Simulation summary

## Cd3Zn5S8 (cadmium zinc sulfide) (space group #156)
Stillinger-Weber (force field) results
V/N: 21.5 A^3/atom

## cubic strontium stannate
AM05 results
V/N: 13.5 A^3/atom
experimental value: SrSnO3 (Pnma): volume 13.13 Å³/atom (diffraction)

## TaPtSi2 (space group Pmn21)
PET-OMAD-S (machine-learned potential) results
V/N: 14.5 A^3/atom

## monoclinic silver telluride
PET-OMAD-S (machine-learned potential) results
V/N: 21.9 A^3/atom
experimental value: volume 22.61 Å³/atom (diffraction)

## Sb (space group Pm-3m)
vdW-DF-cx results
V/N: 30.0 A^3/atom
experimental value: volume 31.55 Å³/atom (diffraction)

## Hf3ZrSe8 (hafnium zirconium selenide) (space group #12)
r2SCAN+D3(BJ) results
V/N: 25.2 A^3/atom

## BaSrZr2O6 (barium strontium zirconium oxide) (space group #123), ε_biax = +2% in the (001) plane
PBEsol results
V/N: 14.9 A^3/atom

## Sb2O3 (space group P42/mcm)
PBE results
V/N: 15.8 A^3/atom
experimental value: Sb2O3 (Fd-3m): volume 17.17 Å³/atom (diffraction)

## Ba4Al2TaNbO12 (space group I4/mmm)
PBE results
V/N: 13.1 A^3/atom

## cubic perovskite BaMoO3 (space group #221)
r2SCAN results
V/N: 13.2 A^3/atom

## Al3Ga3WO12 (aluminum gallium tungsten oxide) (space group #146), P = 9 GPa
r2SCAN results
V/N: 9.3 A^3/atom

## Pb2ZrNbO6 (space group P4/mmm), at 10 GPa
PET-MAD-S 1.6 (machine-learned potential) results
V/N: 13.1 A^3/atom

## Pb3MgSnS5 (lead magnesium tin sulfide) (space group #107), ε_biax = +2% in the (100) plane
SevenNet-l3i5 (machine-learned potential) results
V/N: 25.9 A^3/atom

## Pr2NiTiO6 (praseodymium nickel titanium oxide) (space group #225)
PET-OMat-S (machine-learned potential) results
V/N: 12.0 A^3/atom

## cubic calcium titanate
r2SCAN results
V/N: 11.4 A^3/atom
experimental value: CaTiO3 (Pnma): volume 11.17 Å³/atom (298 K, diffraction)

## In2PAs (space group #8)
PBE results
V/N: 28.0 A^3/atom